At the BEEF-vdW level, Sn4Si9C (Cm) (+0.8% [001] uniaxial strain) shows a volume per atom of 22.3 Å^3/atom. At the rMS-RPBEl level, YPt2Pb (P63/mmc) shows a ΔE_f of -0.79 eV/atom. At the HSEsol+SOC level, Ti4TaC5 (I4/m) shows a volume per atom of 10.0 Å^3/atom. According to DFT (r2SCAN), Cs3PoF (Pm-3m) has an average electron effective mass of 0.22 m_0. At the hybrid DFT (HSE06) level, Li2AlGaSSe3 (P1) shows a volume per atom of 22.4 Å^3/atom. At the DFT-PBEsol level, ScInCS (P2/m) (+1.5% strain along [001], no Poisson relaxation) shows an electronic density of states near the Fermi level (within about 0.2 eV) of 0.157 states/eV per atom, an energy difference ΔE with respect to the unstrained lattice of 2.006 meV/atom and an applied uniaxial stress (σ > 0 for tension) of 3.065 GPa. According to PET-OMat-S (machine-learned potential), Pt4PdCo7 (P-1) has a bulk elastic modulus of 159 GPa. At the SCAN level, CsInSe (P4/nmm) shows an average electron effective mass of 0.49 m_0. At the SG4 level, PbSnMg2Se4 (R3m) (remark: doubtful: the gap is so narrow that the bands may be inverted) shows an average electron effective mass of 0.26 m_0. According to PET-OMat-S (machine-learned potential), CoGeF4 (C2/c) (remark: without LO-TO splitting) has a highest phonon wavenumber at q = 0 (without LO–TO splitting) of 412 1/cm. According to r2SCAN+D3(BJ), Sb3Se4 (R-3m) (-2.4% uniaxial strain along [11-20]) has an electronic density of states near the Fermi level (within about 0.2 eV) of 0.301 states/eV per atom, an energy difference ΔE with respect to the unstrained lattice of -2.783 meV/atom and an applied uniaxial stress (σ > 0 for tension) of 1.103 GPa. According to DFT (r2SCAN), In3S4 (Fd-3m) (-1% isotropic strain within the (001) plane) has a calculated density of 4.676 g/cc, a mean nearest-neighbor separation of 2.581 Å, a minimum first-shell coordination distance d_min of S of 2.549 Å, a d_max from S to its first coordination shell of 2.687 Å and a relative change in the (001) interplanar spacing of 1.477 %. At the DFT (r2SCAN) level, HfPd2In (P4/mmm) shows a ΔE_f of -0.68 eV/atom. According to PET-OMAD-S (machine-learned potential), Sc3S2 (R-3m) has a volume per atom of 18.8 Å^3/atom. At the rVV10 level, C26H18N4Ni (Cmc21) shows a volume per atom of 9.2 Å^3/atom. In the lab, it shows a volume of 9.38 Å³/atom (150 K, diffraction). At the HSE06+D3 level, C7H5NO5 (P-1) (+1.5% isotropic strain within the (001) plane) shows a calculated minimum vertical band gap of 3.658 eV. According to DFT-PBEsol, Au3TeSe3Br (R3m) has a hole effective mass (harmonic mean over directions) of 0.967 m_0. According to r2SCAN+D3(BJ), C8H28F6N2O4V2 (P-1) (pressurized to 1 GPa) has a calculated band gap E_g of 2.13 eV. At the hybrid DFT (HSE06) level, Hg2SnSiP4 (I-4) (on the lattice of Hg2GeSiP4) shows a calculated minimum vertical band gap of 1.671 eV. At the DFT (r2SCAN) level, Pt3Ni3VSi2 (I-4m2) (at 6 GPa) shows a volume per atom of 13.9 Å^3/atom. According to rev-vdW-DF2, NF (P-1) has a mean nearest-neighbor separation of 1.276 Å and an average first-shell bond length around the F site of 1.441 Å. According to SOGGA, Pb2GeMgTe4 (Cmmm) (pressurized to 2 GPa) has a volume per atom of 28.5 Å^3/atom. At the SevenNet-0 (machine-learned potential) level, Mg2Y3Sn (P-3m1) (+2.4% isotropic strain within the (0001) plane) shows an energy difference ΔE with respect to the unstrained lattice of 7.397 meV/atom and an average in-plane stress (tensile positive) of 1.785 GPa. At the DFT (LDA) level, SrTe3 (P-421m) shows a volume per atom of 30.4 Å^3/atom. At the r2SCAN+SOC level, TaTi2Se6 (C2/m) (-3.6% isotropic strain within the (001) plane) shows an electronic density of states near the Fermi level (within about 0.2 eV) of 0.407 states/eV per atom. According to DFT (LDA), OsSb6O12 (R-3) has an electronic density of states near the Fermi level (within about 0.4 eV) of 0.317 states/eV per atom. According to DFT (r2SCAN), WPd2Pt (I4/mmm) (+1.5% isotropic strain within the (001) plane) has a relative change in the (001) interplanar spacing of -1.659 %. According to DFT-PBEsol, Fe13Ge3 (Pm-3m) (-3% [111] uniaxial strain) has a calculated band gap E_g of 0.00 eV. At the DFT (r2SCAN) level, AlNi (C2/m) (-1.5% biaxial strain in the (001) plane) shows a calculated band gap E_g of 0.00 eV. In experiments on unstrained AlNi (CsCl structure, Pm-3m), the band gap is 0 eV (metallic, no gap). According to PET-OMAD-S (machine-learned potential), Be2Sn2P3Bi (C2) has a volume per atom of 21.7 Å^3/atom. According to DFT-PBEsol, Mg2MoO5 (C2) has a calculated minimum vertical band gap of 2.537 eV. According to rev-vdW-DF2, CsAs4N3O6 (P6/mmm) has a lowest ω_opt(Γ) (< 0 if imaginary) of 38.85 1/cm, an onset of the high-absorption region (α ≥ 10/μm) of 3.694 eV, an optical reflectance for 589 nm light of 12.98 %, a 589 nm refractive index of 2.126, an extinction coefficient at 589 nm of 0.000 and a 193 nm refractive index of 1.810.